Computed values

hexagonal LaH3O3 in P63/m, neutral vacant oxygen site, 28-atom cell, from the pure elements; DFT (r2SCAN); E_form 4.1 eV
Ir2Pt2Cu3 in P-1; DFT (r2SCAN); theoretical VBM–CBM gap 0.0 eV
AgCd2TlS4 in I-42m; hybrid DFT (HSE06); mean atomic volume 26 Å³ per atom
ZrGe2O6 in P-31m, (10-11) surface, 12.4 Å film; MS0; theoretical VBM–CBM gap 3.8 eV
IrCoNi2Al4 in I4mm; DFT (PBEsol) (remark: without LO-TO splitting); highest-frequency Γ mode without LO–TO splitting 380 cm^-1
CuGeF6 in P-1, neutral vacant fluorine site (site 2 of 3), 32-atom cell, from the pure elements; SevenNet-l3i5 (machine-learned potential); E_form 2.8 eV
Ba2CdH6 in I4/mmm, neutral Cd-on-Ba antisite, 36-atom cell; r2SCAN50; theoretical largest energy gap near the Fermi level 4.511 eV; theoretical energy gap between occupied and unoccupied states 4.511 eV
HC2N3 in Cmc21, (110) surface, 7.7 Å film; HSE12s; valence band maximum below the vacuum level 7.6 eV
SrAu2In in P63/mmc; DFT (PBEsol); mean atomic volume 24 Å³ per atom
CsAlF4 in P-62m, Si substituting for Al, 1 in 6; DFT (r2SCAN) (remark: doubtful); cell spin magnetic moment 0.333 μ_B; largest local magnetic moment (spin contribution) 0.007 μ_B
neptunium trihydride in P-3m1, neptunium-site yttrium, 1 in 12; DFT-LDA (remark: doubtful: it includes the strain energy of another functional's geometry); substitution energy E_sub -2.5 eV
Ti4NbNi3Ge4 in Pm; DFT (r2SCAN); a-axis lattice constant 6.439 angstrom; lattice parameter b 3.651 angstrom; c-axis length 7.461 angstrom
β-platinic oxide, (110) face, 12.7 Å film; BLYP; theoretical VBM–CBM gap 0.0 eV [lab value: PtO2 (P-3m1): band gap 1.8 eV (nanostructure, quoted from Jin et al.)]
Cu2Zn3HgB2Se8 in C2; BEEF-vdW (remark: doubtful: it includes the strain energy of another functional's geometry); enthalpy of formation -0.3 eV per atom
ε-indium(II) selenide, selenium-site boron (site 2 of 2), 1 in 16; HSE06+D3(BJ) (remark: doubtful: it includes the strain energy of another functional's geometry); substitution energy E_sub 5.2 eV
TiCoCuAl in F-43m, copper-site nickel, 1 in 8; DFT (PBEsol); density of electronic states g(E) within roughly 0.4 eV on either side of the Fermi level 0.750 states/eV per atom